Simulation summary

Na2Ag2SeTe [P4mm], Br substituting for Se, 1 in 4 by DFT (PBE) => theoretical maximum gap around the Fermi energy 0.349 eV, theoretical occupied-unoccupied gap 0.000 eV
ordered Hf0.25Zr0.75O2 [#25] by PBE0@PBE => theoretical maximum gap around the Fermi energy 6.868 eV, theoretical occupied-unoccupied gap 6.868 eV
HfOS [#198] by DFT (PBEsol) => theoretical maximum gap around the Fermi energy 2.783 eV, theoretical occupied-unoccupied gap 2.783 eV
Mo2S3Se, P substituting for S (site 2 of 3) in a sheet, 16.7% P by DFT (r2SCAN) => theoretical maximum gap around the Fermi energy 1.168 eV, theoretical occupied-unoccupied gap 0.000 eV
spinel Zn2SnO4 [#227], neutral Zn-on-Sn antisite, 28-atom supercell by HSE03 (remark: doubtful) => theoretical maximum gap around the Fermi energy 1.495 eV, total spin magnetic moment of the cell 2 μB, largest single-site spin moment (m_max) 0.320 μB
ordered In0.5Ga0.5Se [#31] by DFT (LDA) (remark: doubtful: the k-points may have missed a band edge, or a crossing of bands) => theoretical maximum gap around the Fermi energy 0.657 eV, theoretical occupied-unoccupied gap 0.657 eV
ordered GaSe0.75S0.25 [#44], neutral Ga vacancy (site 1 of 4), 32-atom supercell by DFT (LDA) => theoretical maximum gap around the Fermi energy 0.648 eV, theoretical occupied-unoccupied gap 0.000 eV
Mo4S5Se3 [Pm], neutral Se-on-S antisite (site 1 of 5), 24-atom cell by DFT (LDA) => theoretical maximum gap around the Fermi energy 0.604 eV, theoretical occupied-unoccupied gap 0.604 eV
Na2GeO3 [Cmc21], Ga substituting for Ge, 1 in 6 by revPBE+D3(BJ) => theoretical maximum gap around the Fermi energy 3.168 eV, theoretical occupied-unoccupied gap 0.034 eV
ordered Hf0.5Zr0.5GeO4 [#82] by HSE03 => theoretical maximum gap around the Fermi energy 5.649 eV, theoretical occupied-unoccupied gap 5.649 eV
Sn5SiC6 [#157] by DFT (r2SCAN) => theoretical maximum gap around the Fermi energy 1.732 eV, theoretical occupied-unoccupied gap 1.732 eV
GeSi2N4 [#6], S at the N position (site 4 of 8), doped with 6.25% sulfur by HSEsol => theoretical maximum gap around the Fermi energy 1.887 eV, theoretical occupied-unoccupied gap 1.437 eV, total spin magnetic moment of the cell 0.999 μB, largest single-site spin moment (m_max) 0.094 μB
alpha-CaH2, neutral F at an interstitial site, 24-atom supercell by PBE0 (remark: doubtful) => theoretical maximum gap around the Fermi energy 1.934 eV, theoretical occupied-unoccupied gap 1.934 eV, total spin magnetic moment of the cell 1 μB, largest single-site spin moment (m_max) 0.128 μB
ordered Mg0.25Zn0.75O [#25] by DFT (r2SCAN) => theoretical maximum gap around the Fermi energy 1.701 eV, theoretical occupied-unoccupied gap 1.701 eV; vs experiment: Mg0.25Zn0.75O (alloy, P63mc): band gap = 3.83 eV (film, optical absorption)
ordered Cd0.5Zn0.5S0.75Se0.25 [#156], P at the S position (next to 3 Cd and 1 Zn), doped with 8.33% phosphorus by DFT (PBEsol) (remark: doubtful: the moment doesn't fit the electron count, so bands are partly filled on this k-mesh) => theoretical maximum gap around the Fermi energy 0.759 eV, theoretical occupied-unoccupied gap 0.000 eV
monoclinic ZrO2 [#14], Si at the Zr position, on 1 of 8 sublattice sites by rVV10 => theoretical maximum gap around the Fermi energy 3.854 eV, theoretical occupied-unoccupied gap 3.854 eV; vs experiment: undoped ZrO2 (P21/c): band gap = 5.5 eV
ordered W0.75Mo0.25Se1.5Te0.5 [#156] by PBE+D3(BJ) => theoretical maximum gap around the Fermi energy 0.326 eV, theoretical occupied-unoccupied gap 0.326 eV
InGaZnO4 [#160] by HSE06@PBE => theoretical maximum gap around the Fermi energy 3.104 eV, theoretical occupied-unoccupied gap 3.104 eV; vs experiment: InGaZnO4 (phase not stated): band gap = 3.4 eV
AlB5N3P3 [Cm], neutral N-on-P antisite (site 2 of 3), 36-atom cell by HSE06@PBE => theoretical maximum gap around the Fermi energy 1.797 eV, theoretical occupied-unoccupied gap 1.797 eV
BaCd2P2 [#164], As at the P position, on 1 of 12 sublattice sites by HSE06@PBE => theoretical maximum gap around the Fermi energy 1.452 eV, theoretical occupied-unoccupied gap 1.452 eV; vs experiment: undoped BaCd2P2 (P-3m1): band gap = 1.46 eV (powder, photoluminescence)
ScPb2TaO6 [#25], Sn at the Pb position, on 1 of 8 sublattice sites by DFT (PBE) => theoretical maximum gap around the Fermi energy 2.372 eV, theoretical occupied-unoccupied gap 2.372 eV
ordered Mg0.2Zn0.8O [#8] by DFT (LDA) => theoretical maximum gap around the Fermi energy 1.194 eV, theoretical occupied-unoccupied gap 1.194 eV; vs experiment: Mg0.2Zn0.8O (alloy, wurtzite, P63mc): optical gap = 3.75 eV (film, 300 K, nominal composition, Mg fraction 0.1725 by EDX, Tauc plot of absorption)
LiNbO3-type LiTaO3 by DFT (r2SCAN) => theoretical maximum gap around the Fermi energy 4.293 eV, theoretical occupied-unoccupied gap 4.293 eV; vs experiment: band gap = 4.7 eV
AgFeMo2O8 [#3] by hybrid DFT (HSE06) (remark: not the ground state) => theoretical maximum gap around the Fermi energy 1.690 eV, theoretical occupied-unoccupied gap 1.690 eV, largest single-site spin moment (m_max) 3.943 μB
ordered BaHf0.5Zr0.5O3 [#123], neutral O vacancy (next to 2 Hf), 30-atom supercell by HSE06@PBE => theoretical maximum gap around the Fermi energy 3.558 eV, theoretical occupied-unoccupied gap 1.170 eV
stishovite (SiO2) [P42/mnm], neutral O interstitial, 24-atom cell by DFT (PBEsol) => theoretical maximum gap around the Fermi energy 4.965 eV, theoretical occupied-unoccupied gap 4.965 eV; vs experiment: undoped SiO2 (P42/mnm): optical gap = 8.75 eV (single crystal, 290 K, optical absorption threshold)
ZnInAlO4 [#74], Ni at the In position, on 1 of 4 sublattice sites by DFT (r2SCAN) => theoretical maximum gap around the Fermi energy 0.595 eV, theoretical occupied-unoccupied gap 0.276 eV
YScInN3 [#107], Si at the N position (next to 4 In, 1 Sc and 1 Y), on 1 of 15 sublattice sites by HSEsol => theoretical maximum gap around the Fermi energy 0.561 eV, theoretical occupied-unoccupied gap 0.561 eV, total spin magnetic moment of the cell 1 μB, largest single-site spin moment (m_max) 0.286 μB
WS2, ultrathin sheet by DFT (PBEsol) => theoretical maximum gap around the Fermi energy 1.799 eV, theoretical occupied-unoccupied gap 1.799 eV
GaS [R-3m], In substituting for Ga, 1 in 14 by vdW-DF-C09 => theoretical maximum gap around the Fermi energy 1.348 eV, theoretical occupied-unoccupied gap 1.348 eV; vs experiment: GaS (3-layer polytype, R-3m): band gap = 2.55 eV (film, room-temperature photoluminescence)
thortveitite-type Mg2As2O7 [C2/m], neutral H interstitial, 33-atom cell by DFT (r2SCAN) => theoretical maximum gap around the Fermi energy 2.337 eV, theoretical occupied-unoccupied gap 2.337 eV
Sr2SnS4 [#40] by DFT (PBEsol) => theoretical maximum gap around the Fermi energy 2.400 eV, theoretical occupied-unoccupied gap 2.400 eV